First-principles data

## HfTi3O8 (C2/m)
WC results
hole mass (harmonic mean over directions): 2.677 m_e

## ordered Nb₀.₅Ta₀.₅ (R-3m)
PBEsol results
density of states within about 0.2 eV of the Fermi level: 1.415 states/eV per atom

## ScBi2AlO6 (R3)
SevenNet-0 (machine-learned potential) results
lowest optical phonon at the zone centre (negative if imaginary): 74.61 cm⁻¹

## Cu (Fd-3m)
LDA results
remark: doubtful
volume: 12 Å³/atom
expt.: Cu (Fm-3m): volume 11.60 Å³/atom (diffraction)

## Li4SiCO6 (C2)
PBEsol results
remark: doubtful: it includes the strain energy of another functional's geometry
energy of formation: -2.1 eV/atom

## Br1 Mg2 P1 (R3m), (11-20) biaxial strain, ε_∥ = -3%, ε_⊥ = 0
PBE results
remark: doubtful
hole mass (harmonic mean over directions): 0.361 m_e

## ordered MoSe₀.₇₅Te₁.₂₅ (Pm), (001) plane strained biaxially by -3%
HSE06@PBE results
theoretical smallest direct gap: 1.188 eV

## Sb2InP3 (P-6m2)
MACE-MPA-0 (machine-learned potential) results
remark: without LO-TO splitting
top optical phonon: 222 cm-1

## Fe1 Te2 Zr6 (P-62m)
LDA results
density of states within about 0.2 eV of the Fermi level: 0.832 states/eV per atom

## Ga1 In1 Se2 Te1 (R3m)
LDA results
density of states within about 0.2 eV of the Fermi level: 0.285 states/eV per atom

## Ag1 Fe1 O4 Ti1 (Imma)
PBE+U results
lattice constant a: 6.144 Å
lattice constant b: 6.326 Å
lattice constant c: 8.828 Å

## Bi1 Ge1 Sb1 Se4 (I-4m2)
PBEsol results
lattice constant a: 5.711 Å
lattice constant c: 11.29 Å
density: 6.486 g/cm³
mean distance to the nearest neighbour: 2.803 Å